Calculations on ferroelectric NaNO2 with r2SCAN (remark: without LO-TO splitting) yield a highest Γ-point phonon frequency of 1367 1/cm. Measurements on it find a highest zone-centre phonon of 1327 cm⁻¹ (powder, Raman).
Calculations on YSeF (#187) (temperature: 300, bands: hse06, carriers: holes, doping: 19) with phonons at Γ and the response to a field (r2SCAN) yield a static permittivity entered in the AMSET transport calculation of 17.0 and an effective PO phonon energy ħω_PO of 36 meV.
With r2SCAN+D4, we obtain for ZrNBr (R-3m) (remark: or more) an effective electron mass m_n* in the direction of largest mass of 50 mₑ.
Calculations on CuInGeS4 (#82) with r2SCAN+rVV10 yield a ΔH_f of -0.54 eV atom⁻¹.
Calculations on NiPtZn2 (#123) with PBEsol yield a line resistivity at 8 nm linewidth and 300 K (square cross-section) of 13.9 uOhm cm.
With r2SCAN+rVV10, we obtain for Sn2SiSF6 (#1) a theoretical lowest direct bandgap of 2.63 eV.
With r2SCAN+rVV10, we obtain for BiTeI (#216) a theoretical E_g of 1.89 eV. Experimentally, BiTeI (P3m1) has an optical gap of 0.46 eV (E parallel to c, possibly direct transition).
Calculations on Na2RhH3 (#71) with r2SCAN+rVV10 yield a V/N of 11.4 Å³ per atom.
Calculations on 1T-NiTe2 with r2SCAN+rVV10 yield a hyperbolic window width ΔE of 0.00 eV, a C*_ab of 11, a L* of 87, a CIELAB red–green component of -3, a colour coordinate b* of 10 and a plasma energy (minimum over polarisation directions) of 4.90 eV.
Calculations on BaSnCl4 (#38) with a learned potential, harmonic, on a structure that the potential relaxed and DFT didn't yield a frequency of the softest zone-centre optic mode with a machine-learning interatomic potential (negative when imaginary) of 56 1/cm, a highest Γ-point phonon frequency without LO-TO splitting (machine-learning potential) of 218 1/cm, a minimum phonon frequency over cell-doubling q-points with a machine-learned interatomic potential (negative values denote imaginary frequencies) of 29 1/cm, a wavenumber of the largest imaginary mode from a machine-learned force field (written as negative, 0 if absent) of 0 1/cm, a maximum phonon frequency (machine-learning potential) of 240 1/cm and an average phonon frequency from a machine-learning interatomic potential of 123 1/cm.
Calculations on Zr2N2Se (#194) (temperature: 300, mass of: Zr, mass: 300.0) with Boltzmann equation in r2SCAN, with Zr's mass set to 300 yield a directionally averaged κ_L at 300 K from the r2SCAN phonon BTE with one element's mass altered of 13.24 W/(m·K), a largest eigenvalue of κ_lat (r2SCAN, phonon BTE, T = 300 K, one element's mass altered) of 16.02 W/(m·K), a minimum over directions of the lattice thermal conductivity κ_l at 300 K from r2SCAN Boltzmann transport with mass substitution on one element of 7.67 W/(m·K), a κ_L,max/κ_L,min at 300 K (r²SCAN, BTE, mass of one element modified) of 2.09, a r2SCAN BTE isotope-pure κ_ph at T = 300 K, averaged over directions, with one element assigned a different mass of 14.53 W/(m·K) and an average frequency-normalised phonon broadening at 300 K from Boltzmann transport in r2SCAN with a modified mass for one element of 0.7 %.
With r2SCAN, we obtain for γ-SnF2 a ΔH_f of -2.40 eV atom⁻¹. When SnF2 (C2/c) is measured, the formation enthalpy is -648.5 kJ/mol (298.15 K).
With r2SCAN, we obtain for AcBiTe (#139) a solar absorptance of a flat surface of 52 %, a luminous transmittance in daylight (200 nm film) of 4 % and a plasma frequency anisotropy ω_p,mid/ω_p,max along the principal axes of 1.
Calculations on Cs4AuBi3 (C2) (no spin) with r2SCAN+rVV10 yield a ΔH_f of -0.51 eV atom⁻¹.
With isotropic Eliashberg theory in PBEsol, we obtain for Zr3GaH (Pm-3m) an isotropic Eliashberg T_c of 3.1 K.
Calculations on Pd2CdZn (#123) with r2SCAN yield a V/N of 15.5 Å³ per atom.